First-principles data

## RbNaLi2O2 (space group Pmn21)
GGA-PBEsol results
a: 3.438 Å
lattice constant b: 6.105 Å
length of lattice vector c: 8.974 Å
ρ: 2.721 g/cm3
mean NN distance: 2.102 Å
minimum first-shell coordination distance d_min of Na: 2.258 Å

## CrMo2Ta3N6 (space group C2/m), (001) in-plane biaxial strain of -1.5%
GGA-PBE results
a: 14.62 Å
lattice constant b: 2.858 Å
length of lattice vector c: 5.740 Å
ρ: 12.06 g/cm3
mean NN distance: 2.149 Å
minimum first-shell coordination distance d_min of N: 2.117 Å

## SiTeO4 (space group Cmmm), at p = 5 GPa
GGA-PBE results
a: 6.659 Å
lattice constant b: 6.682 Å
length of lattice vector c: 2.956 Å
ρ: 5.547 g/cm3
mean NN distance: 1.866 Å
minimum first-shell coordination distance d_min of O: 1.768 Å

## PbTaS2 (space group P63/mmc)
r2SCAN meta-GGA results
a: 3.362 Å
length of lattice vector c: 17.87 Å
ρ: 8.587 g/cm3
mean NN distance: 2.590 Å
experimental value: a = 3.32 Å (hexagonal)

## ordered AlP0.75As0.25 (space group Pm), (100) in-plane biaxial strain of +0.75%
GGA-PBEsol results
a: 9.539 Å
lattice constant b: 3.935 Å
length of lattice vector c: 9.636 Å
ρ: 2.693 g/cm3
mean NN distance: 2.385 Å
minimum first-shell coordination distance d_min of Al: 2.368 Å

## Mn4PbCr3O12 (space group Im-3)
PBE+U results
a: 7.554 Å

## Al3ScLa2O9 (space group Cmmm), at p = 3 GPa
GGA-PBEsol results
a: 5.247 Å
lattice constant b: 15.68 Å
length of lattice vector c: 3.705 Å
ρ: 5.970 g/cm3
mean NN distance: 1.988 Å
average Sc-site bond length (12 nearest neighbors): 2.575 Å

## HfNiSi2 (space group Pmn21), +1.5% biaxial strain in the (001) plane
GGA-PBEsol results
a: 3.888 Å
lattice constant b: 5.700 Å
length of lattice vector c: 5.069 Å
ρ: 8.673 g/cm3
mean NN distance: 2.457 Å
minimum first-shell coordination distance d_min of Ni: 2.383 Å

## PtGe2 (space group Pnnm), +2% biaxial strain in the (001) plane
r2SCAN meta-GGA results
a: 5.877 Å
lattice constant b: 6.339 Å
length of lattice vector c: 2.897 Å
ρ: 10.47 g/cm3
mean NN distance: 2.538 Å
minimum first-shell coordination distance d_min of Ge: 2.532 Å
experimental value: PtGe2 (Pnnm): a = 5.779, b = 6.197, c = 2.914 Å (diffraction, on the paper's own axes)

## InNa5Se2S2 (space group P21)
GGA-PBEsol results
a: 6.813 Å
lattice constant b: 9.097 Å
length of lattice vector c: 7.898 Å
ρ: 3.065 g/cm3
mean NN distance: 2.662 Å
conventional unit cell angle β: 90.11 degrees

## TiVCN (space group P4/mmm), under uniaxial strain of +1% in the [001] direction
GGA-PBEsol results
a: 2.959 Å
length of lattice vector c: 4.184 Å
ρ: 5.660 g/cm3
mean NN distance: 2.092 Å
minimum first-shell coordination distance d_min of C: 2.092 Å
longest C–X distance (X = first-shell neighbor): 2.092 Å

## AlGaNAs (space group P3m1)
GGA-PBEsol results
a: 3.561 Å
length of lattice vector c: 5.989 Å
ρ: 4.688 g/cm3
mean NN distance: 2.059 Å
minimum first-shell coordination distance d_min of Ga: 2.122 Å
longest Ga–X distance (X = first-shell neighbor): 2.122 Å

## WReTe4 (space group P-6m2), at 3 GPa
r2SCAN+rVV10 results
a: 3.562 Å
length of lattice vector c: 13.34 Å
ρ: 9.975 g/cm3
mean NN distance: 2.694 Å
minimum first-shell coordination distance d_min of Te: 2.665 Å
longest Te–X distance (X = first-shell neighbor): 2.722 Å

## PtSn4S2Se8 (space group P3m1)
rev-vdW-DF2 results
a: 3.809 Å
length of lattice vector c: 29.06 Å
ρ: 6.211 g/cm3
mean NN distance: 2.670 Å

## Ga4PAsSb2 (space group Cm), (001) in-plane biaxial strain of -3%
GGA-PBE results
a: 13.43 Å
lattice constant b: 4.064 Å
length of lattice vector c: 7.384 Å
ρ: 5.240 g/cm3
mean NN distance: 2.462 Å
minimum first-shell coordination distance d_min of P: 2.363 Å

## SnSiWO6 (space group R3), under uniaxial strain of +1.5% in the [0001] direction
GGA-PBE results
a: 5.462 Å
length of lattice vector c: 14.05 Å
ρ: 5.854 g/cm3
mean NN distance: 1.860 Å
minimum first-shell coordination distance d_min of O: 1.804 Å
longest O–X distance (X = first-shell neighbor): 1.871 Å